First-principles data

Task: estimate the r2SCAN result for In$_{3}$GaSe$_{3}$ (Pnnm, orthorhombic).
Answer: mean atomic volume 27.8 A^3/atom

Q: What does r2SCAN give for orthorhombic Lu$_{2}$W$_{3}$O$_{12}$?
A: The mean atomic volume is 20.2 A^3/atom.

Q: What does r²SCAN+rVV10 give for Heusler ErPd2In?
A: The mean atomic volume is 18.5 A^3/atom.
In the lab, it shows a volume of 18.63 Å³/atom (diffraction).

Q: What does r2SCAN give for Tc3Ge (P63/mmc)?
A: The mean atomic volume is 14.2 A^3/atom.

Task: estimate the r2SCAN result for HfTa$_{4}$AlGe$_{2}$ (I4/mcm, tetragonal).
Answer: mean atomic volume 17.1 A^3/atom

Task: estimate the HSE06 result for Sc$_{4}$In$_{2}$O$_{9}$ (P$\bar{3}$c1, trigonal).
Answer: mean atomic volume 12.0 A^3/atom

Task: estimate the r2SCAN result for CuInSeS (Pmm2, orthorhombic).
Answer: mean atomic volume 22.8 A^3/atom

Task: estimate the r²SCAN+rVV10 result for Cs4CuTa3F22 (P-1).
Answer: mean atomic volume 17.9 A^3/atom

Task: estimate the r2SCAN result for Fe$_{3}$Ni (P4/mmm, tetragonal).
Answer: mean atomic volume 11.6 A^3/atom

Q: What does r2SCAN give for K3LiSi4 (Pnma)?
A: The mean atomic volume is 29.8 A^3/atom.

Q: What does r²SCAN+rVV10 give for BeGeN$_{2}$ (Pna2$_{1}$, orthorhombic)?
A: The mean atomic volume is 9.1 A^3/atom.

Task: estimate the r²SCAN+rVV10 result for NF$_{3}$ (F23, cubic).
Answer: mean atomic volume 22.0 A^3/atom

Task: estimate the r2SCAN result for LiSc$_{2}$Cu (F$\bar{4}$3m, cubic).
Answer: mean atomic volume 17.4 A^3/atom

Q: What does r²SCAN+rVV10 give for KInThCl$_{6}$ (P$\bar{6}$, hexagonal)?
A: The mean atomic volume is 26.1 A^3/atom.

Q: What does PBEsol give for Li$_{2}$La$_{2}$Pr$_{4}$Ga (I4/mmm, tetragonal)?
A: The mean atomic volume is 29.0 A^3/atom.

Task: estimate the r2SCAN result for NaLiC12 (P6/mmm).
Answer: mean atomic volume 9.3 A^3/atom

Task: estimate the r²SCAN+U result for monoclinic TiO.
Answer: mean atomic volume 11.1 A^3/atom
Measurements on it find a volume of 10.80 Å³/atom (diffraction).

Task: estimate the r2SCAN result for BeAl$_{2}$O$_{4}$ (Pnma, orthorhombic).
Answer: mean atomic volume 8.1 A^3/atom
As measured, BeAl2O4 (Pnma) has a volume of 8.16 Å³/atom (diffraction).

Task: estimate the r2SCAN result for Ni3Sc12N12H2 (Immm).
Answer: mean atomic volume 10.7 A^3/atom

Task: estimate the r²SCAN+rVV10 result for beta′-AgCd.
Answer: mean atomic volume 18.3 A^3/atom
As measured, it has a volume of 18.46 Å³/atom (diffraction).

Task: estimate the PBEsol result for Ca$_{2}$InGa (Fm$\bar{3}$m, cubic).
Answer: mean atomic volume 25.5 A^3/atom

Task: estimate the PBE0 result for LuCdF$_{5}$ (P2$_{1}$/c, monoclinic).
Answer: mean atomic volume 12.6 A^3/atom

Q: What does r2SCAN give for K$_{2}$Cd$_{3}$Te$_{4}$ (Ibam, orthorhombic)?
A: The mean atomic volume is 36.1 A^3/atom.

Task: estimate the r2SCAN result for SrNb$_{2}$CN$_{2}$ (P6$_{3}$/mmc, hexagonal).
Answer: mean atomic volume 12.5 A^3/atom

Task: estimate the r2SCAN result for EuTa$_{2}$WS$_{6}$ (P$\bar{6}$, hexagonal).
Answer: mean atomic volume 20.9 A^3/atom

Task: estimate the r²SCAN+U result for K$_{3}$CoO$_{4}$ (Fmm2, orthorhombic).
Answer: mean atomic volume 17.3 A^3/atom

Task: estimate the r2SCAN result for PtGaSi (Cmce, orthorhombic).
Answer: mean atomic volume 16.0 A^3/atom

Q: What does r2SCAN give for ErGa$_{6}$ (P4/nbm, tetragonal)?
A: The mean atomic volume is 18.6 A^3/atom.

Task: estimate the HSE06 result for BaSnGeSbAs (R3m, rhombohedral).
Answer: mean atomic volume 29.8 A^3/atom

Task: estimate the r2SCAN result for MgZn$_{4}$Be$_{3}$Te$_{8}$ (P1, triclinic).
Answer: mean atomic volume 26.8 A^3/atom

Q: What does r2SCAN give for TiSnO4 (Cmm2)?
A: The mean atomic volume is 11.3 A^3/atom.

Task: estimate the r²SCAN+rVV10 result for AlSiHSe (P$\bar{3}$m1, trigonal).
Answer: mean atomic volume 20.9 A^3/atom